rev-vdW-DF2 predicts that CdGe<sub>2</sub>SiTe<sub>5</sub> [P3m1] (biaxially strained by -2.4% in the (0001) plane) (remark: doubtful) has an energy relative to the unstrained structure of 4.061 meV atom⁻¹.
DFT (PBE) gives InGa<sub>2</sub>AlO<sub>6</sub> (indium gallium aluminum oxide) [R3] a calculated lowest direct bandgap of 2.520 eV.
PET-OMat-S (machine-learned potential) predicts that MnZn3 [Pm-3m] (remark: not the ground state) has a softest optical mode frequency at q = 0 (negative if unstable) of 156.6 cm⁻¹.
DFT (PBEsol) gives AuAsZr2O6 [P4/mmm] a mean density of states in a window of roughly ±0.2 eV centred on E<sub>F</sub> of 0.275 states/eV per atom.
SevenNet-l3i5 (machine-learned potential) gives rhombohedral Bi (P = 6 GPa) an atomic volume of 32 Å3/atom. In the lab, Bi (R-3m) at ambient pressure shows a volume of 35.38 Å³/atom (diffraction).
DFT (PBEsol) predicts that ZrS<sub>2</sub> (zirconium sulfide) [P2<sub>1</sub>/c] (biaxially strained by -1.2% in the (001) plane) has a longest Zr bond length in the first coordination shell of 2.633 Å and a strain component in the direction normal to (001) of 1.259 %.
DFT (PBE) predicts that InAlO<sub>3</sub> (indium aluminum oxide) [P6<sub>3</sub>/mmc] (biaxially strained by +1% in the (10-10) plane) has a softest optical mode frequency at q = 0 (negative if unstable) of 88.41 cm⁻¹.
r²SCAN+D3(BJ) predicts that MgZnSn<sub>2</sub>O<sub>6</sub> (magnesium zinc tin oxide) [R3] (biaxially strained by +1.5% in the (0001) plane, cell otherwise fixed) has an effective mass of electrons of 0.25 m_e.
DFT (PBEsol) predicts that LuInGa<sub>2</sub>O<sub>6</sub> (lutetium indium gallium oxide) [R3] (biaxially strained by +0.8% in the (0001) plane) (remark: doubtful) has a harmonic average of the effective mass of holes over crystal directions of 2.574 m_e.
DFT (PBE) predicts that ZrSiC<sub>2</sub> [P3m1] (uniaxially strained by +1% along [1-100]) (remark: doubtful) has a static ε<sub>r</sub> of 23.
PBE+D3(BJ) gives MgO (magnesium oxide) an atomic volume of 9 Å3/atom. As measured, it has a volume of 9.35 Å³/atom (300 K, diffraction).
MACE-MPA-0 (machine-learned potential) gives Sr2HfTiO6 [I4/m] (remark: without LO-TO splitting) a maximum zone-center phonon frequency (no LO-TO splitting) of 795 cm⁻¹.